Calculated properties

In the lab, W2Na2O7 (Cmce) shows a formation enthalpy of -574.8 kcal/mol (298 K). Calculations on W2Na2O7 (space group Cmce) with r2SCAN, corrected for spin-orbit coupling yield a formation energy from the elements of -2.3 eV per atom. When GaCr3 (Pm-3n) is measured, the formation enthalpy is -47.2 kJ/mol (powder, 298 K, direct synthesis calorimetry). With HSEsol, we obtain for A15 GaCr3 a formation energy from the elements of -0.1 eV per atom. Calculations on half-Heusler TiNiSn (space group F-43m) with BEEF-vdW, with its ensemble's spread yield a formation energy from the elements of -0.5 eV per atom. In the lab, TaSi2 (P6422) shows a formation enthalpy of -28 kcal/mol, or -0.405 eV/atom (approximate value). With vdW-DF-cx, we obtain for C40 TaSi2 a formation energy from the elements of -0.5 eV per atom. Experiment gives CsOH (Cmcm) a formation enthalpy of -417.2 kJ/mol (298 K). With DFT (PBEsol), we obtain for CsOH (space group Cmc2_1) a formation energy from the elements of -1.4 eV per atom. Calculations on PdMn (space group Pm-3m) with BEEF-vdW, with its ensemble's spread yield a formation energy from the elements of -0.4 eV per atom. Experimentally, Cu12Sb4S13 (I-43m) has a formation enthalpy of -929 kJ/mol (at 298 K, by electromotive force measurements). With r2SCANh, we obtain for Cu12Sb4S13 (space group I-43m) a formation energy from the elements of -0.3 eV per atom. Measurements on CuO (C2/c) find a formation enthalpy of -157.3 kJ/mol, or -0.8152 eV/atom (tenorite, 298 K). Calculations on tenorite (CuO) with revPBE+D3 yield a formation energy from the elements of -0.4 eV per atom. As measured, Mo2S3 (P21/m) has a formation enthalpy of -99 kcal/mol, or -0.859 eV/atom (298 K). Calculations on Mo2S3 (space group P2_1/m) with HSE06+D3 yield a formation energy from the elements of -0.8 eV per atom. With r2SCAN+rVV10, we obtain for L21-AlTiNi2 a formation energy from the elements of -0.6 eV per atom. Calculations on Ag2Gd (space group I4/mmm) with DFT (r2SCAN) yield a formation energy from the elements of -0.2 eV per atom. Measurements on TeI4 (phase not stated) find a formation enthalpy of -45.18 kJ/mol (298.15 K, vapour pressure). With PBE+D3, we obtain for epsilon-TeI4 a formation energy from the elements of -0.1 eV per atom. Calculations on PdSe (space group P4_2/mbc) with DFT (r2SCAN) yield a formation energy from the elements of -0.4 eV per atom. In the lab, CrK2O4 (Pnma) shows a formation enthalpy of -333.4 kcal/mol (291 K). With PBE+D3, we obtain for CrK2O4 (space group Pnma) a formation energy from the elements of -2.1 eV per atom. Experiment gives Th3Si2 (P4/mbm) a formation enthalpy of -284.9 kJ/mol, or -0.5906 eV/atom (tetragonal, 298 K). Calculations on Th3Si2 (space group P4/mbm) with r2SCAN, corrected for spin-orbit coupling yield a formation energy from the elements of -0.7 eV per atom. Calculations on B19 TiPd (space group Pmma) with MACE-MPA-0 (a learned potential that was trained on PBE), at its own relaxed structure and not DFT's yield a formation energy from the elements of -0.5 eV per atom. With revPBE, we obtain for ZnEr2BaO5 (space group Pnma) a formation energy from the elements of -2.7 eV per atom. Calculations on Li2In2SiSe6 (space group Cc) with MS2 yield a formation energy from the elements of -0.8 eV per atom. In the lab, ErPO4 (I41/amd) shows a formation enthalpy of -1985 kJ/mol (powder, 298 K, oxide-melt drop solution calorimetry). With DFT (PBEsol), we obtain for zircon-type ErPO4 a formation energy from the elements of -3.1 eV per atom. In the lab, PtSb2 (Pa-3) shows a formation enthalpy of -161 kJ/mol (at 298 K, by direct synthesis calorimetry). Calculations on pyrite-type PtSb2 (space group Pa-3) with DFT (PBEsol) yield a formation energy from the elements of -0.5 eV per atom. In the lab, IrSi (Pnma) shows a formation enthalpy of -129 kJ/mol. Calculations on orthorhombic IrSi with MACE-MPA-0 (a learned potential that was trained on PBE), at its own relaxed structure and not DFT's yield a formation energy from the elements of -0.7 eV per atom. With RPBE, we obtain for Mn5Si3-type Y5Si3 a formation energy from the elements of -0.7 eV per atom. Calculations on Na2Ga2GeS6 (space group Fdd2) with DFT (PBE) yield a formation energy from the elements of -0.8 eV per atom. In experiments on PbS (Fm-3m), the formation enthalpy is -100.4 kJ/mol (298 K). Calculations on galena (PbS) with BEEF-vdW yield a formation energy from the elements of -0.6 eV per atom. Experimentally, TiMgO3 (R-3) has a formation enthalpy of -1570 kJ/mol (298 K, Kubaschewski's thermochemical tables). With RPBE, we obtain for ilmenite-type TiMgO3 a formation energy from the elements of -2.8 eV per atom. In experiments on Li2O (Fm-3m), the formation enthalpy is -599.1 kJ/mol (anti-CaF2 type). Calculations on α-Li2O with hybrid DFT (HSE06) yield a formation energy from the elements of -1.9 eV per atom. Calculations on Ni2YB2C (space group I4/mmm) with r2SCAN0 yield a formation energy from the elements of -0.5 eV per atom. When CuN3 (I41/a) is measured, the formation enthalpy is 66.7 kcal/mol (298 K). With r2SCANh, we obtain for alpha-CuN3 a formation energy from the elements of 0.6 eV per atom. With r2SCAN+rVV10, we obtain for VCeO4 (space group I4_1/amd) a formation energy from the elements of -3.3 eV per atom. With SCAN, we obtain for defect chalcopyrite Ga2HgSe4 a formation energy from the elements of -0.5 eV per atom. With vdW-DF3-opt2, we obtain for PbFCl-type SrClF a formation energy from the elements of -3.5 eV per atom. With DFT (PBEsol), we obtain for CsTmZnTe3 (space group Cmcm) a formation energy from the elements of -1.1 eV per atom.